With M06-SX, we obtain for a Se atom occupying a P lattice site in NiAs-type aluminum phosphide in P6_3/mmc, #194 (1 in 18) (remark: doubtful) a D(E) averaged from about 0.4 eV below to about 0.4 eV above EF of 0.038 states/eV per atom. With LDA, we obtain for a Mg atom occupying a Ti lattice site in D022 titanium trialuminide in I4/mmm, #139 (20% Mg) a D(E) averaged from about 0.4 eV below to about 0.4 eV above EF of 0.399 states/eV per atom. With HSEsol, we obtain for Zr5Hf2C7 in R-3m, #166 a D(E) averaged from about 0.4 eV below to about 0.4 eV above EF of 0.111 states/eV per atom. Calculations on Al3Cu2Ir in P4/mmm, #123 with rev-vdW-DF2 yield a D(E) averaged from about 0.4 eV below to about 0.4 eV above EF of 0.320 states/eV per atom. Calculations on a neutral missing Ir atom in Al3Ir4Fe in P4/mmm, #123 (32-atom cell) with r²SCAN yield a D(E) averaged from about 0.4 eV below to about 0.4 eV above EF of 0.244 states/eV per atom, a spin polarization P close to the Fermi level of -0.53 %, a M_tot per cell of 17.23 Bohr magnetons and a maximum local spin moment of 3.468 Bohr magnetons. With HSE06, we obtain for a Cd atom occupying an Ag lattice site (site 3 of 3) in In2Ag5Au in Pbam, #55 (1 in 20) a D(E) averaged from about 0.4 eV below to about 0.4 eV above EF of 0.246 states/eV per atom. With GGA-PBEsol, we obtain for an Al atom occupying a Zn lattice site (site 1 of 3) in ordered Mg1.5Zn1.5La in R3m, #160 (1 in 12) a D(E) averaged from about 0.4 eV below to about 0.4 eV above EF of 0.451 states/eV per atom. Calculations on copper(I) hexafluoroantimonate in Fm-3m, #225 with LDA yield a D(E) averaged from about 0.4 eV below to about 0.4 eV above EF of 0.430 states/eV per atom and a maximum local spin moment of 0.000 Bohr magnetons. With TASK, we obtain for a Ta atom occupying a Sc lattice site (3-fold site) in Sc4P3Te in P6_3/mmc, #194 (12.5% Ta) a D(E) averaged from about 0.4 eV below to about 0.4 eV above EF of 0.305 states/eV per atom. Calculations on Pd2Ag7 in P-31m with HSE06 (remark: doubtful) yield a D(E) averaged from about 0.4 eV below to about 0.4 eV above EF of 0.279 states/eV per atom. With LDA, we obtain for a neutral Sr-on-Al antisite defect in Al2NbSr3O9 in P-3m1, #164 (45-atom cell) a D(E) averaged from about 0.4 eV below to about 0.4 eV above EF of 0.371 states/eV per atom. With GGA-PBEsol, we obtain for Ti4NiBi2 in I4/mcm a D(E) averaged from about 0.4 eV below to about 0.4 eV above EF of 1.098 states/eV per atom. With r²SCAN, we obtain for a Cu atom occupying a Mg lattice site (site 3 of 3) in LaMg9Ca2 in C2/m, #12 (1 in 27) a D(E) averaged from about 0.4 eV below to about 0.4 eV above EF of 0.615 states/eV per atom. Calculations on Cl substituting for S in La8P3NS3 in R-3m (1 in 6) with HSE06 yield a D(E) averaged from about 0.4 eV below to about 0.4 eV above EF of 0.519 states/eV per atom. Calculations on a neutral H interstitial in K2MgCoH6 in P-3 (30-atom cell) with GGA-PBEsol yield a D(E) averaged from about 0.4 eV below to about 0.4 eV above EF of 0.201 states/eV per atom. With r²SCAN, we obtain for a neutral Ag vacancy (site 1 of 2) in CrAg3S4 in I-42m (32-atom cell) a D(E) averaged from about 0.4 eV below to about 0.4 eV above EF of 0.378 states/eV per atom, a spin polarization P close to the Fermi level of 66.31 %, a M_tot per cell of 3.009 Bohr magnetons and a maximum local spin moment of 1.573 Bohr magnetons. With r²SCAN, we obtain for Ni8Co2MnFe in P-31m, #162 a D(E) averaged from about 0.4 eV below to about 0.4 eV above EF of 0.898 states/eV per atom, a spin polarization P close to the Fermi level of -66.69 %, a shear modulus (VRH average) of 77.80 GPa, a Young's modulus E in the Hill approximation of 206.8 GPa, a second-order elastic constant C11 of 311.3 GPa and a second-order elastic constant C12 of 175.3 GPa. Calculations on Al3Cu4 in R-3, #148 with r²SCAN yield a D(E) averaged from about 0.4 eV below to about 0.4 eV above EF of 0.172 states/eV per atom, a shear modulus (VRH average) of 49.01 GPa, a Young's modulus E in the Hill approximation of 131.8 GPa, a second-order elastic constant C11 of 264.5 GPa, a second-order elastic constant C12 of 97.36 GPa and a second-order elastic constant C13 of 62.97 GPa. With GGA-PBEsol, we obtain for a Zn atom occupying a Co lattice site in GaCo2Fe in Fm-3m, #225 (25% Zn) a D(E) averaged from about 0.4 eV below to about 0.4 eV above EF of 0.666 states/eV per atom, a spin polarization P close to the Fermi level of -44.06 %, a M_tot per cell of 8.835 Bohr magnetons and a maximum local spin moment of 2.654 Bohr magnetons. With r²SCAN, we obtain for a Mo atom occupying a vanadium lattice site (8-fold site) in W4V5 in I4/mmm, #139 (1 in 15) a D(E) averaged from about 0.4 eV below to about 0.4 eV above EF of 0.961 states/eV per atom. With GGA-PBEsol, we obtain for MoCr5ZrP4 in Amm2, #38 a D(E) averaged from about 0.4 eV below to about 0.4 eV above EF of 0.983 states/eV per atom, a spin polarization P close to the Fermi level of 15.88 % and a maximum local spin moment of 0.674 Bohr magnetons. Calculations on Co substituting for Si in Fe2Al3Si in Fd-3m (1 in 4) with PBEsol+SOC yield a D(E) averaged from about 0.4 eV below to about 0.4 eV above EF of 0.782 states/eV per atom, a M_tot per cell of 3.06 Bohr magnetons, a maximum local spin moment of 1.185 Bohr magnetons and a maximum absolute site-resolved orbital moment m_orb of 0.111 Bohr magnetons. With r²SCAN, we obtain for La5Ir2O12 in C2/m (remark: doubtful: a missing or small moment may come from starting with too little spin, or none) a D(E) averaged from about 0.4 eV below to about 0.4 eV above EF of 0.320 states/eV per atom. Calculations on rock-salt uranium arsenide with r²SCAN yield a D(E) averaged from about 0.4 eV below to about 0.4 eV above EF of 1.463 states/eV per atom, a spin polarization P close to the Fermi level of 69.23 % and a maximum local spin moment of 2.320 Bohr magnetons. In experiments on it, the ordered moment is 2.2 μB (for U). Calculations on Cu substituting for Ni in Sc3Ni4Ge2Si2 in Immm (25% Cu) with HSE06 yield a D(E) averaged from about 0.4 eV below to about 0.4 eV above EF of 0.343 states/eV per atom. Calculations on a neutral Ru vacancy in ZrRu2Si2 in I4/mmm (25-atom cell) with LDA yield a D(E) averaged from about 0.4 eV below to about 0.4 eV above EF of 0.483 states/eV per atom. Calculations on NiCo3Se2S6 in C2/m, #12 with HSE06 yield a D(E) averaged from about 0.4 eV below to about 0.4 eV above EF of 0.339 states/eV per atom. With HSE06, we obtain for Ga5InSc6 in Immm, #71 a D(E) averaged from about 0.4 eV below to about 0.4 eV above EF of 0.421 states/eV per atom. Calculations on Cd substituting for Al in Ti6AlAs2 in P-62m (25% Cd) with LDA yield a D(E) averaged from about 0.4 eV below to about 0.4 eV above EF of 0.778 states/eV per atom. Calculations on Sn4AgPd15 in P4/mmm, #123 with r²SCAN yield a D(E) averaged from about 0.4 eV below to about 0.4 eV above EF of 0.600 states/eV per atom. With LDA, we obtain for a Ta atom occupying a W lattice site (site 2 of 3) in CrMoW3N5 in P3m1, #156 (1 in 12) a D(E) averaged from about 0.4 eV below to about 0.4 eV above EF of 0.609 states/eV per atom. With v2-sregTM, we obtain for a Ta atom occupying a Pt lattice site in L12 Pt3Cr in Pm-3m, #221 (1 in 24) a D(E) averaged from about 0.4 eV below to about 0.4 eV above EF of 0.959 states/eV per atom, a spin polarization P close to the Fermi level of 50.39 %, a M_tot per cell of 23.81 Bohr magnetons and a maximum local spin moment of 2.927 Bohr magnetons.